formula, space group, case, functional, V/N [Å³/atom], measured
TaVCN, R3m, -, SevenNet-0 (machine-learned potential), 10.1, -
Fe5Rh4Co, P4/m, -, DFT (PBE), 13.2, -
Ca2CoVO6, P4/mmm, -, SevenNet-0 (machine-learned potential), 11.0, -
GaB2N2P, P3m1, -, DFT-LDA, 9.5, -
SnGeO4, I-4, -, DFT (r2SCAN), 18.7, -
ZrTiO4, Pmmn, -, DFT (r2SCAN), 10.6, -
inverse perovskite Sc3InN, -, -3% biaxial strain in the (001) plane, PET-MAD-S 1.6 (machine-learned potential), 17.0, unstrained Sc3InN (Pm-3m): volume = 17.60 Å³/atom (diffraction)
SiSn, F-43m, -, DFT (PBEsol), 27.0, -
TaMoN2, P-3m1, -, MACE-MPA-0 (machine-learned potential), 10.5, -
BaCeNCl3, Ima2, +3.6% biaxial strain in the (001) plane, DFT (PBE), 28.2, -
MgZn6O7, R3m, +2% biaxial strain in the (0001) plane, rigid-ion Morse (force field), 12.0, -
MoMnN, Fdd2, -, PET-OMat-S (machine-learned potential), 11.1, -
Pb2SSe, P4/mmm, -1% uniaxial strain along [001], LAK, 29.5, -
Zr2GeSiO8, I-4, +2.4% uniaxial strain along [110], rigid-ion Morse (force field), 10.3, -
CsCl-type TiRh, -, -, DFT (r2SCAN), 14.8, TiRh (P4/mmm): volume = 14.95 Å³/atom (diffraction)
MnIr6Ni5, P4/mmm, -, DFT (PBE), 12.8, -